DFT results

CuMg2InS4 in I-42m was studied in DD-r2SCANH with spin-orbit coupling, where its computed band gap E_g equals 2.84 eV.

Ti4ON3 in Pm-3m was studied in linear response in r2SCAN, where its electron-phonon mass enhancement parameter λ equals 1.19.

Within DFT (r2SCAN), C40 CrSi2 is found to have a B_0 of 216 GPa. Experimentally, it has a bulk modulus of 172 GPa (single crystal).

As1 Ge1 P1 Zn1 in I212121, #24 was studied in DFT (r2SCAN), where its B_0 equals 77 GPa.

2H-AlN was studied in r2SCANh, where its net spin moment equals 0.00 μB/atom.

As3 Nb2 in C2/m, #12 was studied in DFT (r2SCAN), where its ΔH_f equals -0.51 eV/atom.

Within DFT (r2SCAN), the (110) face of sulvanite-type Cu3TaS4 in P-43m, #215 is found to have a surface energy per unit area of 0.65 J/m^2.

Within DFT (r2SCAN), Nd2Fe15Co2 in R-3m is found to have a ΔH_f of 0.05 eV/atom.

Within Boltzmann equation in r2SCAN+rVV10, MgIn2SnAs4 in I-42m is found to have a coherence fraction κ_C/(κ_P + κ_C) at room temperature from r2SCAN BTE calculations of 0.69 %, a ratio of maximum to minimum directional lattice thermal conductivity at room temperature from the Boltzmann transport equation with the r2SCAN functional of 1.01, a smallest eigenvalue of the κ_L tensor at room temperature (r2SCAN-BTE) of 12.49 W/(m K), a r2SCAN BTE mode-averaged phonon linewidth normalized by frequency at room temperature of 0.86 % and a mean phonon thermal conductivity κ_ph at room temperature calculated using r2SCAN with van der Waals corrections of 12.6 W/(m K).

Sc2MoO6 in P42/mnm (temperature: 300) was studied in hybrid DFT (HSE06), where its lattice thermal conductivity along the most conductive direction at room temperature from the Boltzmann transport equation with HSE06 equals 5.09 W/(m K), its direction-averaged LTC in the isotopically pure limit at room temperature (phonon BTE at the HSE06 level) equals 5.11 W/(m K), its relative contribution of four-phonon processes to the scattering of heat-carrying modes at room temperature, from the Boltzmann transport equation with HSE06 equals 15.2 %, its phonon mean free path at which the normalized cumulative κ_L reaches 0.5 (BTE with HSE06, T = 300 K) equals 7.9 nm, its a-axis lattice thermal conductivity at room temperature (BTE, HSE06) equals 5.05 W/(m K) and its BTE-calculated LTC along the b axis at room temperature using HSE06 equals 5.05 W/(m K).

Cu2CdSnSeS3 in Cm was studied in Boltzmann equation in the hybrid HSE06, where its off-diagonal share of the lattice thermal conductivity at room temperature in an HSE06 BTE calculation equals 1.96 %, its ratio of largest to smallest principal lattice thermal conductivity at room temperature from the phonon Boltzmann equation at the HSE06 level equals 1.18, its smallest principal value of the HSE06 BTE lattice thermal conductivity tensor at room temperature equals 4.99 W/(m K), its average frequency-normalised phonon broadening at room temperature at the HSE06 level equals 3.1 % and its Tr(κ_ph)/3 at room temperature at the HSE06 level equals 5.42 W/(m K).

Within r2SCAN+rVV10, Co1 In1 La4 in C2/m, #12 is found to have a net spin moment of 0.00 μB/atom.

CeOs2Si2 in I4/mmm was studied in DFT (r2SCAN), where its ΔH_f equals -0.78 eV/atom.

Within r2SCAN+U, Cu1 Mn1 O6 Te1 in Pc, #7 is found to have a volumetric mass density of 6.10 g/cm^3 and an energy above the lowest-energy combination of other phases of 11 meV/atom.

Cl6 Mn1 Nb1 in R-3, #148 was studied in r2SCAN+U, where its shear modulus μ equals 19 GPa and its Young's modulus of elasticity equals 46 GPa.

Within DFT (r2SCAN), Eu2 S4 Si1 in P21/m, #11 is found to have a volumetric mass density of 4.63 g/cm^3, an energy above the lowest-energy combination of other phases of -26 meV/atom and a cohesive energy of 4.75 eV/atom. Experimentally, it has a density of 4.563 g/cm³ (monoclinic, 100 K, calculated from X-ray cell).